CsCu(ClO4)Cl2 (space group Cmcm) by DFT (r2SCAN) → magnetic moment per atom 0.0 μ_B/atom
NaLuCdTe3 (space group No. 160) by hybrid DFT (HSE06) → ΔH_f -1.1 eV per atom
Li3Ni2Ga3 (space group No. 224) by DFT (PBE) → volume 13 Å3/atom
Y2BeB3 (space group No. 191) by DFT (r2SCAN) → theoretical density 4.60 g/cc, formation energy with respect to competing phases 60 meV/atom, cohesive energy (E_coh) 5.55 eV per atom, density of states at the Fermi energy 0.28 per eV per atom
CaO2H2 (space group No. 62) by DFT (PBE) → volume 11 Å3/atom; vs expt.: CaO2H2 (P-3m1): volume = 10.96 Å³/atom (diffraction)
C4Cl6 (space group No. 148) by r²SCAN+rVV10 → theoretical density 2.03 g/cc, formation energy with respect to competing phases 310 meV/atom, cohesive energy (E_coh) 3.80 eV per atom
Cs2MgI3Br (space group Immm) by r²SCAN+rVV10 → volume 42 Å3/atom
Tl2BrCl (space group No. 227) by r²SCAN+rVV10 → ΔH_f -1.0 eV per atom
tetragonal Mn3Ga by DFT (r2SCAN) → theoretical density 7.31 g/cc, formation energy with respect to competing phases -55 meV/atom, cohesive energy (E_coh) 3.30 eV per atom, density of states at the Fermi energy 0.52 per eV per atom; vs expt.: density = 7184 kg/m³ (tetragonal, 300 K, from X-ray cell)
Bi2Th3O8I2 (space group I4/mmm) by r²SCAN+rVV10 → magnetic moment per atom 0.0 μ_B/atom
MgV2O6 (space group No. 139) by DFT (PBEsol) → theoretical density 1.48 g/cc
SrMgF4 (space group No. 63) by PBE0 → ΔH_f -3.8 eV per atom
Sr2CoFeO6 (space group I4/mmm) by DFT (r2SCAN) → magnetic moment per atom 0.7 μ_B/atom; vs expt.: SrFe0.5Co0.5O3 (alloy, Pm-3m): saturation moment per atom = 0.604 μB
HfVBr6 (space group No. 162) by r²SCAN+rVV10 → maximum on-site magnetic moment 2.42 μB, μ_0M_s 0.00 T, energy by which FM order is favored over the best competing order -34 meV per magnetic atom
CsGeBr3 (space group Amm2) by DFT (r2SCAN) → magnetic moment per atom 0.0 μ_B/atom
KAgS (space group No. 129) by r²SCAN+rVV10 → ΔH_f -0.8 eV per atom
CsPbCl3 (space group P213) by r²SCAN+rVV10 → computed VBM–CBM gap 3.6 eV
LaScN2 (space group No. 129) by hybrid DFT (HSE06) → ΔH_f -1.6 eV per atom
HfI2 (space group No. 31) by hybrid DFT (HSE06) → ΔH_f -0.9 eV per atom
ZrBeZn (space group P63mc) by DFT (r2SCAN) → ΔH_f -0.3 eV per atom
Cs3VCl2F4 (space group No. 123) by r²SCAN+U → theoretical density 4.17 g/cc, formation energy with respect to competing phases 9 meV/atom
K2LiCrF6 (space group No. 123), transition: Néel by PBE force theorem → Weiss constant θ from force-theorem J_ij -110 K, force-theorem magnon bandwidth 36 meV, magnon velocity from the magnetic force theorem 12.9 km s⁻¹
UFeAs2 (space group No. 129) by DFT (r2SCAN) → ΔH_f -0.7 eV per atom
Li2MgSiSe4 (space group No. 33) by r²SCAN+rVV10 → theoretical density 3.38 g/cc, formation energy with respect to competing phases 0 meV/atom, cohesive energy (E_coh) 3.71 eV per atom
Rb4CoO2F3 (space group P4/nmm), double counting: following, kelvin: 600 by PBEsol+DMFT at 600 K, paramagnetic → DMFT bandgap E_g in the PM phase 2.3 eV, maximum single-axis long-lived local moment of the paramagnetic phase from DMFT 3.7 μB, largest instantaneous local magnetic moment along one axis from DMFT 3.71 μB
Cs2CuVTe4 (space group No. 70) by DFT (PBE) → volume 40 Å3/atom
KAgO2 (space group No. 47) by hybrid DFT (HSE06) → computed VBM–CBM gap 2.3 eV
NiMn2TeO6 (space group No. 146), double counting: following, kelvin: 600 by PBEsol+DMFT at 600 K → magnetic-ion character at the poorer band edge in DMFT, set to 0 if gapless or if a wide band determines the gap 0.0 %
RbSc(SO4)2 (space group P-3m1) by DFT (r2SCAN) → volume 16 Å3/atom
Na2NiSe2 (space group C2/m) by r²SCAN+rVV10 → theoretical density 3.97 g/cc, formation energy with respect to competing phases 46 meV/atom, cohesive energy (E_coh) 3.36 eV per atom
MnRhZn (space group No. 123) by DFT (r2SCAN) → E_AFM − E_FM at the same geometry -13.0 meV per magnetic atom, change in ferromagnetic stabilization energy per 1% increase in volume 0.08 meV per magnetic atom, relative volume difference between parallel and antiparallel spin alignments (parallel minus antiparallel) 0.03 %, ferromagnetic moment size normalised to that in the antiparallel configuration 1.04
RbPdVF6 (space group No. 216) by r²SCAN+U → ΔH_f -2.6 eV per atom